Computed values

TiHfCSi in R3m, at p = 6 GPa by DFT-PBE => mean atomic volume 14.0 Å³/atom
HfTaN in Pmn21, ordered Pmn21 structure with 42% unlike-atom pairs by DFT-PBEsol => mean atomic volume 13.9 Å³/atom
hcp La in P63/mmc, +1.2% uniaxial deformation along [11-20] by r2SCAN+D3(BJ) => mean atomic volume 36.8 Å³/atom; vs experiment: unstrained La (Fm-3m): volume = 37.13 Å³/atom (diffraction)
Ba2LaAg5S6 in C2/m, ε_biax = +2.4% in the (001) plane by CHGNet 0.3.0 (machine-learned potential) => mean atomic volume 25.2 Å³/atom; vs experiment: unstrained Ba2LaAg5S6 (C2/m): volume = 23.47 Å³/atom (diffraction)
ordered Hf0.25Zr0.25Ti0.5O2 in I-4m2 by MACE-MPA-0 (machine-learned potential) => mean atomic volume 12.5 Å³/atom
GaSn in Imm2, ε_biax = +2% in the (001) plane by DFT-PBE => mean atomic volume 24.4 Å³/atom
Mn6IrPd in P-6m2 by DFT-PBE => mean atomic volume 11.8 Å³/atom
HgZnTe2 in P-4m2, +1.5% biaxial strain in the (110) plane by PET-OMat-S (machine-learned potential) => mean atomic volume 33.5 Å³/atom